Crystal & Symmetry & System & expt. & Method & Remark & Result \\
\hline
palladium monoselenide(0001) surface & R-3m & - & - & BEEF-vdW, on RPBE's structures & - & energy of adsorption E$_{ad}$ of oxygen at the BEEF-vdW level 1.82 eV; BEEF-vdW adsorption energy of OOH 4.07 eV; ΔE_O* − ΔE_OOH* (BEEF-vdW) -2.26 eV \\
Pt$_{2}$AuIn$_{4}$(0001) surface & R-3m & - & - & r2SCAN & on (0001), next to In and Pt & E$_{FS}$(H$_{2}$ dissociation, adjacent fragments, r²SCAN) 0.07 eV \\
Ta$_{5}$N$_{6}$ & P6$_{3}$/mcm & - & - & r2SCAN & - & formation energy from the elements -1.1 eV/atom \\
Hf$_{2}$Os$_{3}$Al(01-15) surface & R-3m & - & - & r2SCAN & - & electron work function 4.5 eV \\
Mg$_{4}$AuTi$_{5}$O$_{16}$(01-1) surface & P1 & - & - & r2SCAN & - & surface energy σ 1.1 J/m^2 \\
Fe3GaAl2 & Pmmm & (013) surface & - & r2SCAN & - & surface energy σ 1.8 J/m^2 \\
HfTiCu & P4/nmm & - & - & r2SCAN & - & incompressibility 129 GPa \\
Cr$_{7}$(PO$_{4}$)$_{6}$ & P-1 & - & - & r2SCANh & - & theoretical smallest valence-to-conduction band separation at the same k-point 1.54 eV; calculated density 3.86 g/cm^3; decomposition energy (negative if stable) 15 meV/atom \\
SnGeTe$_{2}$ & Pm & - & - & r2SCAN+rVV10 & - & formation energy from the elements -0.1 eV/atom \\
KBiW2O8 & C2/c & - & - & r2SCAN & - & shear modulus G 34 GPa; E 90 GPa \\
laihunite (Fe$_{3}$Si$_{2}$O$_{8}$) & - & - & - & r2SCAN+U & - & max. atomic moment 3.98 Bohr magnetons; saturation magnetic polarisation J$_{s}$ 0.00 T; energy change from FM to the most stable non-FM ordering -69 meV per magnetic atom \\
half-Heusler ZrPdSn & - & neutral Zr vacancy defect (VZr) & - & r2SCAN with the RPA's correction & - & formation energy of a neutral Zr vacancy including the random phase approximation correction 5.10 eV \\
magnesium ditantalate & Pm-3 & - & - & r2SCAN+rVV10 & - & total magnetic moment per atom 0.0 μB/atom \\
YWN$_{2}$ & P6$_{3}$/mmc & - & - & r2SCAN & - & shear modulus G 131 GPa; E 335 GPa \\
SiO2 & Ibam & B on Si's site & - & the study of a defect (r2SCAN, against HSE06's band edges, with one trapped carrier's self-interaction removed) & - & ΔH$_{f}$ of the defect at E$_{F}$ = E$_{VBM}$ + E$_{g}$/2 in its most favorable growth limit 0.70 eV \\
Y$_{3}$ThSb$_{4}$ & Cmmm & - & - & r2SCAN+rVV10 & - & total magnetic moment per atom 0.0 μB/atom \\
HfFe & Pm-3m & - & - & r2SCAN & - & calculated density 12.66 g/cm^3; decomposition energy (negative if stable) 61 meV/atom; atomisation energy per atom 5.64 eV/atom; N(E$_{F}$) 0.34 per eV per atom \\
Li2MgFeSi5O13 & P-1 & - & - & r2SCAN & - & cell volume per atom 11 Å^3/atom \\
Ca$_{3}$V$_{2}$O$_{7}$(100) surface & Cmc2$_{1}$ & - & - & band alignment (HSE06, as a correction to r2SCAN) & - & E$_{CBM}$ − E$_{CBM}$(InP) at the HSE06 level 2.44 eV; valence-band discontinuity ΔE$_{v}$ seen by holes from InP (HSE06 hybrid functional) -1.60 eV; limiting band-offset barrier for carriers from InP at the most stable face (HSE06) -1.60 eV \\
scandium orthovanadate & Cmcm & temperature: 300 & ScVO4 (I41/amd): volume = 11.79 Å³/atom (296 K, diffraction) & self-consistent phonons (a learned potential corrected by r2SCAN, on DFT's structure as the potential relaxed it when warm) & - & static frequency of the softest supercell mode at 300 K from SCPH with an r2SCAN-corrected MLIP 65 1/cm; static-limit frequency of the lowest-lying mode that doubles the unit cell, from SCPH at 300 K with a machine-learned potential corrected to the r2SCAN level 78 1/cm; static SCPH frequency of the lowest zone-center optical mode at 300 K using an r2SCAN-corrected MLIP 139 1/cm; SCPH anharmonicity parameter σ at T = 300 K with quantum nuclear motion, using an interatomic potential corrected to the r2SCAN level 0.19; volume at 300 K from SCPH with an r2SCAN-corrected machine-learned potential 13.12 Å^3/atom; F$_{vib}$(300 K, SCPH, r2SCAN-corrected MLIP) 51.7 meV/atom \\
AgHg$_{2}$InTe$_{4}$(102) surface & I-42m & - & - & r2SCAN & - & surface energy σ 0.2 J/m^2 \\
Ag$_{2}$CdSiTeS$_{3}$ & Cm & substitutional Sb impurity at the Te site (SbTe) & - & the study of a defect (r2SCAN, against HSE06's band edges) & - & ΔH$_{f}$ of the defect at E$_{F}$ = E$_{VBM}$ + E$_{g}$/2 in its most favorable growth limit 0.92 eV \\
arsenic monoselenide & Pbcn & - & - & HSE06 & - & theoretical smallest valence-to-conduction band separation at the same k-point 0.75 eV \\
MgZnO$_{2}$ & Pmc2$_{1}$ & - & - & r2SCAN & - & calculated density 4.28 g/cm^3; decomposition energy (negative if stable) 51 meV/atom; atomisation energy per atom 4.47 eV/atom \\
KScO$_{2}$ & R-3m & - & - & r2SCAN+rVV10 & - & ⟨γ⟩_Wulff 0.81 J/m^2; area fraction of the dominant facet family in the Wulff shape 87 %; ECS flatness 1; elongation of the crystal's equilibrium form 1.05; Wulff shape sphericity Ψ 0.84; 5 nm particle formation energy -2.990 eV/atom \\
NbNi$_{4}$(110) surface & I4/m & without spin polarization & - & r2SCAN & - & surface energy σ 2.7 J/m^2 \\
BiCoC3O3 & I41/amd & Pb on Bi's site & - & the study of a defect (r2SCAN+rVV10, against HSE06's band edges) & - & ΔH$_{f}$ of the defect at E$_{F}$ = E$_{VBM}$ + E$_{g}$/2 in its most favorable growth limit 0.61 eV \\
Kurrol's salt (sodium metaphosphate) & P2$_{1}$/c & - & - & G0W0 from r2SCAN & - & theoretical fundamental band gap from G₀W₀ 9.16 eV \\
HgGe$_{2}$O$_{5}$(101) surface & P-1 & - & - & r2SCAN & - & surface energy σ 0.8 J/m^2 \\
Ca$_{2}$Ga$_{3}$ & Fdd2 & B at an interstitial site (B$_{i}$) & - & r2SCAN & - & excess volume of the cell with one added B atom over the pristine cell 12.0 Å³; B-induced change in net cell magnetic moment (one atom added) 0.00 Bohr magnetons \\
colquiriite-type LiCaGaF$_{6}$ & - & - & - & HSE06 & - & theoretical smallest valence-to-conduction band separation at the same k-point 9.22 eV \\
Mn$_{5}$Ge & Cmmm & - & - & r2SCAN+rVV10 & - & surface energy for the energetically favored orientation and termination 1.47 J/m^2; work function Φ for the most stable facet and termination 4.23 eV \\